{"formula": "GeSb2Te4", "case": "neutral Sb vacancy (site 1 of 2) in a sheet, 28-atom cell", "xc": "DFT (PBEsol)", "remark": "doubtful", "work function [eV]": 4.90}
{"formula": "CuPt-type GaAs0.5Sb0.5", "xc": "DFT (PBE)", "remark": "doubtful: it includes the strain energy of another functional's geometry", "E_form [eV/atom]": -0.22}
{"formula": "triclinic Si2GeN4", "sg": "P1", "case": "neutral Si vacancy defect (site 8 of 8), 28-atom cell", "xc": "r2SCAN+rVV10", "total spin moment per cell [μB]": 4, "largest local spin magnetic moment μ_spin [μB]": 0.649}
{"formula": "monoclinic zinc metasilicate", "sg": "C2/m", "xc": "DFT (PBEsol)", "lowest zone-centre optic mode frequency (negative when imaginary) [1/cm]": 108.0}
{"formula": "Li2MgMn3O8", "sg": "R-3m", "case": "neutral Li vacancy, 28-atom cell", "xc": "vdW-DF", "total spin moment per cell [μB]": 17, "largest local spin magnetic moment μ_spin [μB]": 2.748}
{"formula": "orthorhombic ordered GeS0.5Se0.5", "sg": "Pmc21", "case": "ultrathin sheet, 3 layers", "xc": "HSE06@PBE", "theoretical VBM–CBM gap [eV]": 1.64, "expt.": "bulk GeS0.5Se0.5 (alloy, Pnma): band gap = 1.38 eV (polarised absorption and photoreflectance)"}
{"formula": "monoclinic Fe3CoPt5Ni3", "sg": "P2/m", "xc": "vdW-DF-cx", "N(E) within ~0.4 eV of EF [states/eV per atom]": 0.914, "spin polarization around the Fermi energy [%]": -44.99, "largest local spin magnetic moment μ_spin [μB]": 3.124}
{"formula": "rhombohedral manganese monoselenide", "sg": "R-3m", "case": "P substituting for Se, 1 in 14", "xc": "MACE-MPA-0 (machine-learned potential)", "substitutional energy [eV]": 0.46}
{"formula": "cubic ordered LiAl0.75Ga0.25C", "sg": "P-43m", "xc": "PET-OMAD-S (machine-learned potential)", "incompressibility [GPa]": 132}
{"formula": "(100)-oriented costibite cobalt sulfoantimonide surface", "sg": "Pmn21", "case": "9.0 Å film", "xc": "r2SCAN meta-GGA", "N(E) within ~0.2 eV of EF [states/eV per atom]": 0.549}
{"formula": "monoclinic ordered Al0.25Ga0.75P0.25As0.5Sb0.25", "sg": "Cm", "xc": "DFT (PBE)", "remark": "doubtful: the gap is so narrow that the bands may be inverted", "harmonic mean of the directional hole effective masses [mₑ]": 0.076}
{"formula": "sinoite (disilicon dinitride oxide)", "case": "(010) surface plane, 5.5 Å film", "xc": "DFT (PBEsol)", "E_vac − E_VBM [eV]": 6.40}
{"formula": "RuCoNi", "sg": "P3m1", "case": "(11-20) surface, 5.1 Å film", "xc": "DFT (PBEsol)", "surface formation energy [J/m²]": 2.82}
{"formula": "Rb2SnO2", "sg": "P212121", "xc": "DFT (PBE)", "cell length a [Å]": 5.896, "lattice parameter b [Å]": 7.647, "length of lattice vector c [Å]": 11.48, "expt.": "a = 5.761, b = 7.493, c = 11.167 Å (diffraction, on the paper's own axes)"}
{"formula": "tetragonal Ni2Cu2N", "sg": "P4/mmm", "xc": "DFT-LDA", "largest local spin magnetic moment μ_spin [μB]": 0.000}
{"formula": "(001)-oriented tetragonal CoAl4 surface", "sg": "I4/m", "case": "5.7 Å film", "xc": "DFT (PBEsol)", "remark": "doubtful", "N(E) within ~0.2 eV of EF [states/eV per atom]": 0.989}
{"formula": "monoclinic CoNiAl2", "sg": "P21", "xc": "PW91", "N(E) within ~0.2 eV of EF [states/eV per atom]": 0.761}
{"formula": "(100)-oriented orthorhombic carborundum surface", "sg": "Pmma", "case": "4.5 Å film", "xc": "non-SCC DFTB (tight binding)", "surface formation energy [J/m²]": 1.63, "expt.": "SiC (phase not stated): mean surface energy = 2.8 J/m² (ceramic)"}
{"formula": "(11-20)-oriented rhombohedral ordered Zr0.5Ti0.5N surface", "sg": "R-3m", "case": "7.8 Å film", "xc": "optB88-vdW", "work function [eV]": 2.64}
{"formula": "SnSi4CGe4", "sg": "Cm", "xc": "DFT (PBEsol)", "N(E) within ~0.4 eV of EF [states/eV per atom]": 0.118}
{"formula": "(001)-oriented rocksalt lead monotelluride surface", "case": "16.1 Å film", "xc": "r2SCAN meta-GGA", "E_vac − E_VBM [eV]": 4.62, "expt.": "PbTe (Fm-3m): ionisation energy = 5 eV (sum of gap and electron affinity)"}
{"formula": "(110)-oriented rutile-type silicon(IV) oxide surface", "case": "11.9 Å film", "xc": "r2SCAN+D4", "theoretical minimum direct band gap [eV]": 4.801, "expt.": "bulk SiO2 (P42/mnm): optical gap = 8.75 eV (single crystal, 290 K, optical absorption threshold)"}
{"formula": "(11-20)-oriented trigonal ordered ZnSe0.5S0.5 surface", "sg": "P3m1", "case": "3.9 Å film", "xc": "r2SCAN meta-GGA", "E_vac − E_VBM [eV]": 6.39}
{"formula": "(010)-oriented monoclinic SnGe2SeTe2 surface", "sg": "Cm", "case": "10.4 Å film", "xc": "DFT (PBEsol)", "mean NN distance [Å]": 2.691, "slab thickness d between the centres of the outermost atoms [Å]": 8.453, "smallest interatomic separation [Å]": 2.427}
{"formula": "monoclinic Mo3ReS6Se2", "sg": "Cm", "case": "Cl substituting for S (site 1 of 6), 8.33% Cl", "xc": "DFT-LDA", "N(E) within ~0.4 eV of EF [states/eV per atom]": 0.186}
{"formula": "monoclinic InAlO3", "sg": "Cm", "xc": "HSE06@PBE", "theoretical VBM–CBM gap [eV]": 3.62}
{"formula": "orthorhombic ordered Hf0.4Ti0.6N", "sg": "Immm", "case": "Se substituting for N (next to 6 Ti), 20% Se", "xc": "r2SCAN meta-GGA", "N(E) within ~0.4 eV of EF [states/eV per atom]": 0.505}
{"formula": "(110)-oriented zircon-type hafnium(IV) silicate surface", "case": "9.4 Å film", "xc": "HSE06@PBE", "theoretical minimum direct band gap [eV]": 6.202}
{"formula": "(11-20)-oriented wurtzite indium monophosphide surface", "case": "8.4 Å film", "xc": "HSE06@PBE", "theoretical minimum direct band gap [eV]": 2.047, "expt.": "InP (P63mc): band gap = 1.42 eV (nanostructure, 300 K, photoluminescence)"}
{"formula": "(010)-oriented orthorhombic ordered PtGe0.5Si0.5 surface", "sg": "Pmc21", "case": "6.1 Å film", "xc": "DFT (PBE)", "N(E) within ~0.2 eV of EF [states/eV per atom]": 0.571}
{"formula": "monoclinic NiCuSe2S2", "sg": "P2/m", "xc": "DFT (PBEsol)", "lowest zone-centre optic mode frequency (negative when imaginary) [1/cm]": 66.09}
{"formula": "(100)-oriented monoclinic HfNbNO3 surface", "sg": "P21", "case": "14.9 Å film", "xc": "PBE0@PBE", "theoretical minimum direct band gap [eV]": 4.805}